RhCuAl in F-43m by LDA => volume per atom 14.4 Å3/atom
zinc-blende BeS in F-43m by HSE06@PBE => calculated energy band gap 4.05 eV; vs measured: band gap = 5.5 eV
NbMoCo6 in P-6m2 by PBE => heat of formation -0.11 eV per atom
AlBNP in P3m1, biaxially strained by +1.6% in the (0001) plane by PBEsol => calculated energy band gap 1.19 eV
NaInSe2 in C2/m by PBEsol => calculated energy band gap 1.01 eV
CoNiGe2 in P4/mmm, on the lattice of CoNiSi2 by PBEsol => basal-plane ρλ 7.426 10⁻¹⁶ Ω m², c-axis resistivity–mean free path product 8.950 10⁻¹⁶ Ω m²
Al3PN2 in P3m1 by vdW-DF-C09 => DOS within ~0.2 eV of E_F 0.120 states/eV per atom
LiMgAs in F-43m by LDA+SOC => volume per atom 18.8 Å3/atom
zircon-type YAsO4 in I4_1/amd by PBE => heat of formation -2.35 eV per atom
rock-salt NbC in Fm-3m, +0.8% biaxial strain in the (111) plane by PBEsol => lowest zone-center optical phonon frequency (negative if imaginary) 529.5 cm^-1
zinc-blende CdTe, biaxially strained by -0.5% in the (110) plane by Stillinger-Weber (force field) => energy relative to the unstrained structure 0.298 meV per atom, mean biaxial stress (tension positive) -0.278 GPa
ceria (CeO2) by PBEsol (remark: without LO-TO splitting) => highest optical phonon frequency at Γ 435 cm^-1; vs measured: highest zone-centre phonon = 464 cm⁻¹ (cubic fluorite, ceramic, 300 K, Raman scattering)
2H-SiC, at a pressure of 20 GPa by GW (G0W0@PBE) => calculated energy band gap 3.03 eV; vs measured: SiC (2H, P63mc) at ambient pressure: band gap = 3.33 eV (indirect)
TiTa2Ru3 in P4/mmm by PBE => DOS within ~0.2 eV of E_F 0.901 states/eV per atom
purple plague (AuAl2) by r²SCAN => lowest zone-center optical phonon frequency (negative if imaginary) 230.3 cm^-1, λ_e-ph 0.351, electronic mean free path at T = 300 K 18.36 nm
PtRhCu2 in I-4m2 by PBEsol => bulk elastic modulus 224 GPa